Calculated properties

## CuAl2-type FeGe2
r2SCAN+rVV10 results
DOS within ~0.4 eV of EF: 0.404 states/eV per atom
spin polarisation in the vicinity of the Fermi level: -5.21 %
max. atomic spin moment ms: 1.995 μB
experimental value: ordered moment 1.2 μB (tetragonal Al2Cu type, for Fe)

## Hf3Ir3GaGe2 (space group P-62m), (10-10) surface, 16.9 Å film
r2SCAN results
surface formation energy: 2.58 J m⁻²

## trigonal AlCu2Ag2 (space group P3m1), neutral V_Ag (next to 6 Ag and 6 Cu), 40 atoms per supercell, pure elements as reference
r2SCAN+SOC results
remark: doubtful: it includes the strain energy of another functional's geometry
energy of formation: 0.96 eV

## rhombohedral Al2Zr2Si2C5 (space group R-3m), neutral Si_Zr, 33 atoms per supercell, pure elements as reference
LDA results
remark: doubtful: it includes the strain energy of another functional's geometry
energy of formation: 4.03 eV